Calculated properties

Q: What does PET-OMat-S (machine-learned potential) give for a substitutional Al impurity at the Ni site (site 2 of 2) in RuCoNi2Si8 [P2/m, No. 10] (1 out of 4)?
A: The ΔE_sub is 2.5 eV.

Q: What does Stillinger-Weber (force field) give for ordered Cd0.625Hg0.375S0.125Se0.125Te0.75 [P1, No. 1]?
A: The arithmetic mean of the Voigt and Reuss shear moduli is 19.68 GPa, the Young's modulus (Voigt–Reuss–Hill average) is 51.57 GPa, the largest normal-mode wavenumber at the simulation cell's Brillouin-zone center is 332.5 cm^-1, the formation energy referenced to the Pmm2 phases of Cd8SSeTe6 and Hg8SSeTe6 is -3.818 meV per atom, the Poisson's ratio (Voigt–Reuss–Hill average) is 0.310 and the polycrystalline P-wave velocity is 3.280 km/s.

Q: What does PET-OMat-S (machine-learned potential) give for neighborite (sodium magnesium fluoride)?
A: The volume is 12 Å3/atom.
When NaMgF3 (Pnma) is measured, the volume is 11.23 Å³/atom (225 K, diffraction).

Task: estimate the DFT-PBE result for Ta2NbN3 [Cm, No. 8].
Answer: DOS within ~0.4 eV of E_F 0.080 states/eV per atom

Q: What does DFT-PBEsol give for the (001) surface of baddeleyite (zirconia) (t_film = 5.3 Å) (remark: doubtful: a label or description may not fit the structure that was computed)?
A: The ionization energy is 7.1 eV.

Task: estimate the DFT (LDA) result for the (001) surface of TaGaAs [C2, No. 5] (t_film = 11.3 Å) (remark: doubtful: it includes the strain energy of another functional's geometry).
Answer: γ_surf 1.9 J m-2

Task: estimate the PET-OMat-S (machine-learned potential) result for HfSn3C4 [P-43m].
Answer: arithmetic mean of the Voigt and Reuss shear moduli 61.73 GPa, Young's modulus (Voigt–Reuss–Hill average) 158.8 GPa, largest normal-mode wavenumber at the simulation cell's Brillouin-zone center 677.7 cm^-1 and formation energy referenced to the F-43m phases of HfC and SnC 76.17 meV per atom

Task: estimate the DFT (LDA) result for the (100) surface of BPS4 [I-4] (13.2 Å film) (remark: doubtful: it includes the strain energy of another functional's geometry).
Answer: γ_surf 0.8 J m-2

Task: estimate the DFT (LDA) result for Co3NiSi8 [Pm-3m, No. 221].
Answer: cell parameter a 5.296 Å

Task: estimate the DFT-PBE result for ZrTi2Ta2N5 [Immm, No. 71].
Answer: volume 11 Å3/atom

Task: estimate the PET-OMAD-S (machine-learned potential) result for SbVO4 [P4/nbm, No. 125].
Answer: volume 12 Å3/atom

Q: What does revPBE give for the (100) surface of WGeSi [I4mm] (8.2 Å film)?
A: The theoretical band gap is 0.0 eV.

Task: estimate the DFT-PBEsol result for the (111) surface of germanium (19.7-Å-thick slab passivated with hydrogen).
Answer: excess energy per unit surface area vs. the bulk and free H2 molecules 0.314 J m-2

Task: estimate the DFT (LDA) result for the (11-20) surface of MnSiSb2 [P3m1, No. 156] (t_film = 8.1 Å).
Answer: work function φ 4.8 eV

Task: estimate the DFT-PBEsol result for Li4Mg [C2/m, No. 12].
Answer: theoretical band gap 0.0 eV

Q: What does DFT (LDA) give for the (001) surface of rock-salt hafnium carbide (t_film = 11.6 Å) (remark: doubtful: it includes the strain energy of another functional's geometry)?
A: The γ_surf is 2.2 J m-2.
In experiments on HfC (phase not stated), the mean surface energy is 1.825 J/m² (1773 K, multiphase equilibrium).

Q: What does DFT-PBE give for ordered GaSb0.75P0.25 [P-43m, No. 215] (remark: doubtful)?
A: The DOS within ~0.4 eV of E_F is 0.036 states/eV per atom.

Task: estimate the PET-MAD-S 1.6 (machine-learned potential) result for Sr2MgB2O6 [C2/m, No. 12].
Answer: volume 11 Å3/atom
In the lab, Sr2MgB2O6 (C2/m) shows a volume of 11.35 Å³/atom (113 K, diffraction).

Q: What does HSE03 give for a substitutional C impurity at the N site (site 1 of 3) in YSc4N5 [R-3m, No. 166] (1 out of 15)?
A: The theoretical widest band gap in the vicinity of the Fermi level is 0.295 eV and the theoretical gap between the highest occupied and lowest unoccupied levels is 0.000 eV.

Q: What does PET-OMAD-S (machine-learned potential) give for MoW2O9 [P-3m1]?
A: The arithmetic mean of the Voigt and Reuss shear moduli is 120.4 GPa, the Young's modulus (Voigt–Reuss–Hill average) is 307.0 GPa and the largest normal-mode wavenumber at the simulation cell's Brillouin-zone center is 1009 cm^-1.

Q: What does DFT-PBEsol give for the (10-10) surface of B4 magnesium sulfide (t_film = 13.9 Å)?
A: The ionization energy is 6.4 eV.

Task: estimate the PBE0@PBE result for the (110) surface of beta-cristobalite silica [I-42d, No. 122] (t_film = 8.9 Å).
Answer: E_vac − E_CBM 3.7 eV
Experiment gives SiO2 (amorphous) an electron affinity of 0.9 eV (298 K).

Q: What does DFT-PBEsol give for the (110) surface of Ti2CN [P4/mmm] (6.4 Å film)?
A: The DOS within ~0.2 eV of E_F is 0.308 states/eV per atom.

Task: estimate the GFN1-xTB (tight binding) result for Nb2Mo2SeS5 [Pm].
Answer: DOS within ~0.4 eV of E_F 0.513 states/eV per atom, arithmetic mean of the Voigt and Reuss shear moduli 45.18 GPa, Young's modulus (Voigt–Reuss–Hill average) 111.8 GPa, largest normal-mode wavenumber at the simulation cell's Brillouin-zone center 354.9 cm^-1, formation energy referenced to the P21/m phases of NbMoSe3 and NbMoS3 -19.33 meV per atom and Poisson's ratio (Voigt–Reuss–Hill average) 0.237

Q: What does DFT-r2SCAN give for the (11-20) surface of TaVC [P3m1, No. 156] (t_film = 6.1 Å)?
A: The work function φ is 3.6 eV.

Task: estimate the r2SCAN+D3(BJ) result for ordered Hf0.5Zr0.25Ti0.25S0.5Se1.5 [Cm, No. 8].
Answer: volume 24 Å3/atom

Q: What does DFT-PBEsol give for a neutral S-site vacancy (site 1 of 4) in ordered SnS1.25Se0.75 [Cm, No. 8] (supercell size: 24 atoms)?
A: The theoretical gap between the highest occupied and lowest unoccupied levels is 0.000 eV.

Q: What does HSE06+D3(BJ) give for Cs2LiGaH4F2 [C2/m, No. 12] (remark: doubtful: it includes the strain energy of another functional's geometry)?
A: The formation energy referenced to the P-3m1 phases of Cs2LiGaF6 and Cs2LiGaH6 is -7.876 meV per atom.

Task: estimate the EAM (force field) result for the (001) surface of CuAl4 [Immm, No. 71] (t_film = 21.1 Å).
Answer: γ_surf 1.0 J m-2

Task: estimate the DFT-PBEsol result for Cd substituting for Cu in PtCuAl4 [P4/mmm] (1 in 4).
Answer: ΔE_sub 1.1 eV

Task: estimate the DFT-PBE result for Cu2Sb-type MnAlGe [P4/nmm].
Answer: total magnetic moment per atom 0.7 μ_B/atom
In the lab, MnAlGe (P4/nmm) shows a saturation moment per atom of 0.567 μB (Cu2Sb type, spontaneous moment).

Q: What does DFT-PBEsol give for an ultrathin sheet of ordered HfS0.75Se1.25?
A: The E_vac − E_CBM is 5.1 eV.